DFT results

- AgCo2Ti [Pmm2]: MACE-MPA-0 (machine-learned potential) (remark: without LO-TO splitting) highest-frequency Γ mode without LO–TO splitting 243 cm⁻¹
- KNbO3 [Pm-3m], +2.4% uniaxial strain along [111], other dimensions held: PET-MAD-S 1.6 (machine-learned potential) (remark: without LO-TO splitting) highest-frequency Γ mode without LO–TO splitting 443 cm⁻¹; vs experiment: unstrained KNbO3 (cubic, Pm-3m): highest zone-centre phonon 826 cm⁻¹ (710 K, LO3 mode, IR reflectance)
- FeMn2Sb [F-43m]: MACE-MPA-0 (machine-learned potential) (remark: without LO-TO splitting) highest-frequency Γ mode without LO–TO splitting 202 cm⁻¹
- PdS [P63/mmc]: r²SCAN (remark: without LO-TO splitting) highest-frequency Γ mode without LO–TO splitting 213 cm⁻¹; vs experiment: PdS (tetragonal PdS, P42/m): highest zone-centre phonon 400.1 cm⁻¹ (ceramic, 10 K, Raman scattering)